First-principles data

Within DFT (PBEsol), ZrSiC<sub>2</sub> [R3m] (+2.25% uniaxial strain along [0001]) (remark: without LO-TO splitting) is found to have an ω<sub>max</sub>(Γ) of 733 cm⁻¹.
half-Heusler yttrium palladium bismuthide was studied in DFT (PBE), where its enthalpy of formation equals -0.9 eV per atom.
Sr<sub>2</sub>NbTiO<sub>6</sub> [P4/mmm] (+1.5% biaxial strain in the (001) plane) was studied in DFT (PBEsol), where its volume equals 13 Å³/atom.
Al4AsN3 [P-43m] was studied in DFT (PBEsol), where its volumetric mass density equals 3.582 g/cm3, its mean nearest-neighbour distance equals 2.011 Å, its a equals 4.706 Å and its average distance from the Al site to its 3 nearest neighbors equals 1.976 Å.
Y<sub>3</sub>Sc<sub>3</sub>InN<sub>7</sub> [R3m] (+0.75% biaxial strain in the (0001) plane) was studied in DFT (PBE), where its calculated band gap E<sub>g</sub> equals 0.3 eV.
wurtzite cadmium telluride was studied in r2SCAN+SOC, where its min. optical phonon freq. at Γ (imag. as negative) equals 28.22 cm⁻¹.
Within DFT (PBEsol), Co2Cu [P-3m1] (-2% biaxial strain in the (0001) plane) is found to have a volume of 10 Å³/atom.
ordered In<sub>0.75</sub>Al<sub>0.25</sub>N [Pc] (+2% biaxial strain in the (001) plane) was studied in GFN1-xTB (tight binding), where its E<sub>strain</sub> equals 5.485 meV per atom and its average in-plane stress (tensile positive) equals 2.691 GPa.
Within DFT (PBEsol), TiTaRu<sub>2</sub> [P4/mmm] (+1% biaxial strain in the (110) plane) is found to have a near-Fermi-level density of states (DOS, window half-width ≈ 0.2 eV) of 0.786 states/eV per atom, an average Fermi velocity of 3.548 10⁵ m/s, an E<sub>strain</sub> of 2.671 meV per atom and an average in-plane stress (tensile positive) of 3.353 GPa.
Within MACE-MPA-0 (machine-learned potential), WZ gallium arsenide is found to have a min. optical phonon freq. at Γ (imag. as negative) of 64.31 cm⁻¹.
AgCuAu<sub>2</sub>Sn<sub>2</sub> [Immm] (+1.5% uniaxial strain along [001]) was studied in PET-OMat-S (machine-learned potential), where its E<sub>strain</sub> equals 0.820 meV per atom and its axial stress under uniaxial loading (tensile positive) equals 0.843 GPa.
ordered Si<sub>0.25</sub>Ge<sub>0.75</sub> [P3m1] (+1.5% biaxial strain in the (0001) plane, other dimensions held) was studied in DFT (PBEsol), where its E<sub>strain</sub> equals 5.731 meV per atom and its average in-plane stress (tensile positive) equals 2.690 GPa.
Ge<sub>2</sub>V<sub>2</sub>Te<sub>5</sub> [P-3m1] was studied in DFT (LDA), where its degree of spin polarisation around E<sub>F</sub> equals 95.82 % and its largest single-site spin moment (m<sub>max</sub>) equals 1.908 Bohr magnetons.
Within DFT (PBE), Sc<sub>2</sub>O<sub>2</sub>Te [I4/mmm] (+1% uniaxial strain along [001]) is found to have an E<sub>strain</sub> of 0.620 meV per atom and an axial stress under uniaxial loading (tensile positive) of 1.303 GPa.
Fe<sub>7</sub>P<sub>6</sub>As [Cmc2<sub>1</sub>] was studied in DFT (PBE), where its largest single-site spin moment (m<sub>max</sub>) equals 0.790 Bohr magnetons.
Within HSE06@PBE, ZrSnS<sub>4</sub> [P3m1] (+3% shear strain between [1-100] and [0001]) is found to have a calculated band gap E<sub>g</sub> of 1.8 eV.
Within DFT (r2SCAN), HfNiGeSi [Pmn2<sub>1</sub>] is found to have a near-Fermi-level density of states (DOS, window half-width ≈ 0.2 eV) of 0.294 states/eV per atom.
HfSn<sub>3</sub>O<sub>8</sub> [P2/m] (+2.4% biaxial strain in the (001) plane) was studied in PBE0@PBE, where its calculated direct band gap equals 3.861 eV.
Within DFT (PBE), NbMo<sub>3</sub>S<sub>8</sub> [Imm2] (-1% biaxial strain in the (001) plane) (remark: doubtful) is found to have a near-Fermi-level density of states (DOS, window half-width ≈ 0.4 eV) of 0.236 states/eV per atom.
ordered AlTe<sub>0.5</sub>Se<sub>0.5</sub> [P-6m2] (+4.5% shear strain between [11-20] and [0001]) was studied in PBEsol+D3, where its calculated band gap E<sub>g</sub> equals 0.7 eV.
In2Ga4NSb5 [P3m1] was studied in PET-OMAD-S (machine-learned potential), where its enthalpy of formation equals 0.1 eV per atom.
Within EAM (force field), FeCoPdNi [P4mm] is found to have a min. optical phonon freq. at Γ (imag. as negative) of 152.5 cm⁻¹.
Within HSE06@PBE, InGa2N3 [I-4m2] (-1% biaxial strain in the (001) plane) is found to have a calculated band gap E<sub>g</sub> of 1.8 eV.
Within SevenNet-0 (machine-learned potential), ReMoO<sub>5</sub> [Cc] (at 2 GPa) is found to have a volume of 12 Å³/atom.
BaCr2B2O7 [C2] was studied in PBE+U, where its volume equals 16 Å³/atom.
Within PET-OMat-S (machine-learned potential), barium aluminum tantalate [P4/mmm] is found to have a volume of 13 Å³/atom.
Within PBEsol+D3(BJ), magnesium sulfide [F-43m] is found to have a Voigt-Reuss-Hill Poisson ratio ν<sub>VRH</sub> of 0.360, a longitudinal wave speed c<sub>L</sub> in a polycrystal of 6.521 km s⁻¹, a S-wave velocity of the polycrystalline material of 3.047 km s⁻¹ and a θ<sub>D</sub> from the mean sound velocity of 362.7 K.
ordered CuGa<sub>0.5</sub>Al<sub>0.5</sub>O<sub>2</sub> [P-3m1] (+1% biaxial strain in the (0001) plane) was studied in DFT (PBE), where its perpendicular strain ε<sub>⊥</sub> along the (0001) normal equals -0.369 %.
BiSbS<sub>3</sub> [R3m] was studied in DFT (PBEsol), where its calculated band gap E<sub>g</sub> equals 0.3 eV.
WMo<sub>2</sub> [C2/m] was studied in rev-vdW-DF2, where its near-Fermi-level density of states (DOS, window half-width ≈ 0.2 eV) equals 0.560 states/eV per atom.
Within RPBE, Zr<sub>2</sub>Ag [I4/mmm] (at 1.5 GPa) is found to have a volume of 22 Å³/atom. Experiment gives Zr2Ag (I4/mmm) at ambient pressure a volume of 21.08 Å³/atom (diffraction).
Within SevenNet-0 (machine-learned potential), TbAs [Fm-3m] (-2.25% biaxial strain in the (001) plane, other dimensions held) is found to have an E<sub>strain</sub> of 15.50 meV per atom and an average in-plane stress (tensile positive) of -4.741 GPa.